When NaCl is calculated with DFT-PBEsol, the C44 is 11.94 GPa, the VRH Poisson's ratio is 0.254, the longitudinal wave speed cL in a polycrystal is 4.585 km/s, the transverse elastic wave velocity in the polycrystal is 2.633 km/s and the ΘD (elastic) is 310.8 K. In the lab, it shows a C44 of 12.6 GPa (single crystal, 298 K, adiabatic), a Poisson's ratio of 0.249 (NaCl type, polycrystal, Voigt average from single-crystal elastic constants), a longitudinal speed of sound of 4.666 km/s (isotropic speed), a transverse speed of sound of 2.62 km/s (isotropic average) and a Debye temperature of 321 K (cubic, single crystal).
When CsSnAs in P63mc is calculated with PET-MAD-S 1.6 (machine-learned potential), the C44 is 16.36 GPa, the VRH Poisson's ratio is 0.240, the longitudinal wave speed cL in a polycrystal is 2.898 km/s, the transverse elastic wave velocity in the polycrystal is 1.696 km/s and the ΘD (elastic) is 169.3 K.